First-principles data

Compound; Space group; System; Theory; Remark; Result; experiment
Au1 Cu1 Pt1 Ru1; Pmm2, No. 25; (110)-oriented surface, d_slab = 4.5 Å; DFT-PBE; doubtful; magnetic moment 0.12 μB/atom; -
In; R-3m; neutral H interstitial, 27-atom cell; DFT-r2SCAN; -; density of states within about 0.4 eV of the Fermi level 0.429 states/eV per atom; -
Al4 As3 Ga1 Sb2; R3m, No. 160; (11-20)-oriented surface, d_slab = 6.2 Å; DFT-PBEsol; -; electron affinity 5.04 eV; -
As1 Ge2 P1; Cm, No. 8; ultrathin sheet, N = 2 layers; PBE+D3(BJ); doubtful; electron affinity 3.91 eV; -
Ga2 S1 Se1; R3m, No. 160; neutral missing S atom, 52-atom simulation cell; DFT-HSE06; -; "calculated widest gap near the Fermi level 1.349 eV; calculated gap between filled and empty levels 1.349 eV"; -
Hg1 Se2 Zn1; P3m1, No. 156; -; PET-MAD-S 1.6 (machine-learned potential); -; formation energy -0.53 eV/atom; -
Ag1 Cu1 Sn1; I4/mmm, No. 139; (001)-oriented surface, d_slab = 12.8 Å; DFT-PBEsol; doubtful; density of states within about 0.2 eV of the Fermi level 0.354 states/eV per atom; -
Ba1 Cu1 F1 Te1; P4/nmm, No. 129; -; DFT (LDA); -; "lattice constant a 4.322 Å; lattice constant c 9.138 Å; density 6.762 g/cm³; mean distance to the nearest neighbour 2.608 Å; shortest distance between two atoms 2.605 Å"; a = 4.43, c = 9.371 Å (cell quoted from ICSD entry 245624)
Nb1 O5 Ta1; Pmn21, No. 31; (100)-oriented surface, d_slab = 5.8 Å; revTPSS; doubtful: it includes the strain energy of another functional's geometry; surface energy 0.69 J/m2; -
Bi3 Sb1 Se1 Te5; Cm, No. 8; ultrathin sheet, N = 3 layers; DFT (LDA); doubtful; electron affinity 4.65 eV; -
La1 O3 Y1; P-3m1, No. 164; -; DFT-PBEsol; -; calculated smallest direct gap 3.878 eV; -
FePd; R-3m; (11-20) surface, 5.4 Å film; DFT-PBE; -; "mean distance to the nearest neighbour 2.515 Å; distance between the film's outermost nuclei 4.113 Å; shortest distance between two atoms 2.428 Å"; -